Calculated properties

Formula	Space group	Case	experiment	Theory	Remark	Theoretical energy band gap [eV]
In3Ga3AlSb7	R3m	-	-	PBEsol	-	0.00
SnGe6Si	R3m	-	-	LDA	-	0.00
KLaO2	R-3m	P = 2.5 GPa	-	PBE0@PBE	-	6.11
LaBiO2Se	P2_1/m	+3% strain applied along the [001] axis	-	r2SCAN+D3(BJ)	-	2.48
AlSCl	P3m1	+0.5% uniaxial strain along [1-100]	-	revPBE0	-	5.72
PdTeSe	P2_1/c	+1.6% strain applied along the [010] axis	-	v2-sregTM	-	0.00
MgCd4O5	I4/m	(100) in-plane biaxial strain of -2%	-	r²SCAN	-	0.48
ilmenite CdSnO3	R-3	+2.4% biaxial strain in the (10-10) plane, other dimensions held	unstrained CdSnO3 (ilmenite, R-3): band gap 3.07 eV	TM	-	1.06
HPbOI	C2/m	-	-	GW (G₀W₀@PBEsol)	-	3.05
fluorite-type CoSi2	-	uniaxial strain ∥ [111]: -3%, transverse dimensions constant	-	WC	-	0.00
ZnO	F-43m	uniaxial strain ∥ [001]: +2.4%, transverse dimensions constant	unstrained ZnO (zinc blende, F-43m): band gap 3.27 eV	LDA	-	0.65
Hg8S6SeTe	R3m	-	-	HSE06	-	0.00
NiCo2Sn2	P-6m2	-	-	HSE06	not the ground state	0.00
Co3Ni	Pm-3m	P = 1.5 GPa	-	LDA	-	0.00
ZnHfO3	Amm2	-	-	mBJ	-	4.83
xenotime-type LuPO4	-	-3% strain applied along the [001] axis	unstrained LuPO4 (I41/amd): optical gap 8.6 eV (host exciton creation energy)	sX-LDA	-	7.94